When monoclinic Sc5InN6 (P2/m, monoclinic) is calculated with DFT (r2SCAN), the average volume per atom is 11.7 Å³ per atom.

When trigonal ZrMoSi2C4 (P3m1, trigonal) (P3m1 site ordering, fraction of unlike pairs = 20%) is calculated with DFT (r2SCAN), the average volume per atom is 12.4 Å³ per atom.

When hcp Ru (P63/mmc) is calculated with r2SCAN+rVV10, the average volume per atom is 13.5 Å³ per atom. Experiment gives Ru (P63/mmc) a volume of 13.57 Å³/atom (diffraction).

We ran MEAM (force field) on orthorhombic V5Co (Cmmm, orthorhombic) (+0.75% isotropic strain within the (001) plane) and found that its average volume per atom is 13.1 Å³ per atom.

We ran AM05 on ScP (P63/mmc) (started as NiAs type) and found that its average volume per atom is 18.8 Å³ per atom. In the lab, ScP (Fm-3m) shows a volume of 18.74 Å³/atom (diffraction).

When SrS3 (P-421m) is calculated with AM05, the average volume per atom is 21.6 Å³ per atom.

We ran DFT (r2SCAN) on ilmenite-type zinc metatitanate and found that its average volume per atom is 10.4 Å³ per atom.

We ran rVV10 on monoclinic C16H12O2 (P2_1, monoclinic) and found that its average volume per atom is 9.5 Å³ per atom.

When Fe3Ni5 (P4/mmm) is calculated with DFT (PBEsol), the average volume per atom is 10.6 Å³ per atom.

We ran MACE-MPA-0 (machine-learned potential) on hexagonal ZrAu2Al (P6_3/mmc, hexagonal) (-0.8% isotropic strain within the (0001) plane) and found that its average volume per atom is 18.5 Å³ per atom.

We ran DFT (PBEsol) on monoclinic CuGeF4 (C2/c, monoclinic) and found that its average volume per atom is 13.1 Å³ per atom.

When ZrTe (P-6m2) is calculated with DFT (PBEsol), the average volume per atom is 23.4 Å³ per atom. Measurements on ZrTe (P-6m2) find a volume of 23.68 Å³/atom (diffraction).